ordered Ti$_{0.5}$Hf$_{0.5}$N (space group R-3m), at 8 gigapascals / HSE06 / theoretical band gap 0.00 eV
Cd$_2$Sn$_2$S$_3$Se (space group R-3m) / HSE06 / theoretical band gap 0.51 eV
In$_3$GaAl$_2$Sb$_6$ (space group Pmm2) / HSE06 / theoretical band gap 0.85 eV
Sc$_4$BiS$_3$ (space group I4/mmm), -1% uniaxial strain parallel to [110] / LDA / theoretical band gap 0.00 eV
KGaSe$_2$ (space group I-42d) / r2SCAN / theoretical band gap 2.29 eV
CaAu$_4$P$_2$ (space group Cmmm) / HSE06 / theoretical band gap 0.00 eV
ZnTe (space group P6$_4$22), (10-10) in-plane biaxial strain of -3% / TASK / theoretical band gap 1.45 eV [experiment: unstrained ZnTe (F-43m): band gap 2.39 eV (2 K)]
Mg$_2$MnSe$_3$ (space group Imm2), at 1 gigapascals / MS2 / theoretical band gap 1.78 eV
Nb$_5$Se$_2$ (space group I4/mmm), at the lattice parameters of Nb$_5$Te$_2$ / LDA / theoretical band gap 0.00 eV
Sn$_4$SiCGe$_4$ (space group P1), at 3 gigapascals / HSE06 / theoretical band gap 0.75 eV
AgSbSe (space group Pnma) / B3LYP (remark: doubtful: the run may have ended in a false, metastable or unconverged electronic or spin state) / theoretical band gap 0.26 eV
Cu$_4$In$_3$Bi (space group C2/m) / HSE12 / theoretical band gap 0.00 eV
La$_2$YIn$_3$S$_6$ (space group C2/m), (010) in-plane biaxial strain of +0.75% / PBEsol / theoretical band gap 1.12 eV
InSe (space group I4/mmm) / MVS / theoretical band gap 0.51 eV [experiment: InSe (hexagonal): band gap 1.32 eV (30 K)]
C$_8$H$_6$N$_2$O$_2$Se$_4$ (space group P-1), at the lattice parameters of C$_8$H$_6$N$_2$O$_2$S$_4$ / HSE06+D3(BJ) / theoretical band gap 1.23 eV
La3InN2 (space group P63/mmc) / optPBE-vdW / theoretical band gap 0.00 eV
YAl2BP4 (space group Imm2) / r2SCAN / theoretical band gap 0.00 eV
ZrPt3 (space group I4/mmm), on the lattice of ZrAl3 / LDA (VWN) / theoretical band gap 0.00 eV
Sr$_2$CdPBi (space group Cmc2$_1$) / HSE06 / theoretical band gap 0.84 eV
PbSi$_5$Ge$_6$ (space group P3m1), at 1 gigapascals / HISS+SOC / theoretical band gap 0.00 eV
orthorhombic BaCu$_2$Se$_2$, under biaxial strain of +3% in the (001) plane, other dimensions fixed / evGW@r2SCAN / theoretical band gap 1.20 eV [experiment: BaCu2Se2 (Pnma): optical gap 1.8 eV (roughly, at room temperature, by optical transmission and diffuse reflectance, on a polycrystal)]
CuNCO (space group Pm) / evGW0@r2SCAN / theoretical band gap 2.05 eV
SrZrSb (space group I4/mmm), under biaxial strain of +3.6% in the (001) plane, other dimensions fixed / LDA (VWN) / theoretical band gap 0.00 eV
Y$_2$OsPt$_3$Si$_4$ (space group P-4m2) / v2-sregTM / theoretical band gap 0.00 eV
Hf$_4$SnS$_8$Te$_2$ (space group P3m1) / HSE06 / theoretical band gap 0.00 eV
γ-Cu$_3$Sn (space group Fm-3m), at 16 gigapascals / HSE06 / theoretical band gap 0.00 eV [experiment: Cu3Sn (Cmcm) at ambient pressure: band gap 0 eV (metallic, no gap)]
Hg$_5$SnSe$_4$Te$_2$ (space group Pm), at the lattice parameters of Pb$_5$SnSe$_4$Te$_2$ / r2SCAN / theoretical band gap 0.00 eV
SiO2 (space group Ia-3d), -1.5% biaxial strain in the (111) plane / HSE06 / theoretical band gap 7.44 eV [experiment: unstrained SiO2 (amorphous, fused silica): band gap 9.0 eV (298 K)]
MnRh5Ga6 (space group Immm) / HSE03 / theoretical band gap 0.00 eV
As$_2$SO$_2$ (space group P1), 67% unlike-species pairs, P1 ordering / HSE06+D3 / theoretical band gap 3.99 eV
CaYAu$_2$Ga$_4$ (space group Amm2) / LAK / theoretical band gap 0.00 eV
ordered Cd$_{0.5}$Hg$_{0.5}$S (space group P4/mmm) / HSE06 / theoretical band gap 0.00 eV